Computed values

C49 TiSi2 (Cmcm), (001) surface, 7.2 Å film
functional: PBEsol
near-Fermi-level density of states (DOS, window half-width ≈ 0.2 eV): 0.464 states/eV per atom

ZnCdSSe(11-20) (P3m1, No. 156), 4.1 Å film
functional: PBE
theoretical smallest valence-to-conduction band gap at the same k-point: 2.500 eV
experimental value: Cd0.5Zn0.5S0.5Se0.5 (wurtzite, P63mc): band gap = 2.43 eV (film, 300 K, optical transmission)

NbTi (Cmmm, No. 65)
functional: PBE
near-Fermi-level density of states (DOS, window half-width ≈ 0.4 eV): 1.710 states/eV per atom

ZnS (P3m1), Cl substituting for S (site 8 of 8), 12.5% Cl
functional: PBE
theoretical width of the largest electronic gap close to EF: 0.794 eV
theoretical energy separation between the highest filled and lowest empty states: 0.000 eV
experimental value: undoped ZnS (β, F-43m): band gap = 3.6 eV (0 K)

rhombohedral bismuth(III) selenide
functional: r2SCAN+D3(BJ)
V/N: 29.0 Å³/atom
experimental value: volume = 28.38 Å³/atom (diffraction)

Cu2Sb (P4/nmm), Ga substituting for Sb, 1 in 8
functional: LDA
near-Fermi-level density of states (DOS, window half-width ≈ 0.4 eV): 0.317 states/eV per atom

SnGa3 (Cm, No. 8)
functional: PBEsol
unit cell dimension a: 7.595 Å
lattice parameter b: 5.121 Å
c lattice constant: 4.467 Å

BN (P-6m2), O substituting for N (site 1 of 2), 1 in 24
functional: rVV10
ΔE_sub: 1.33 eV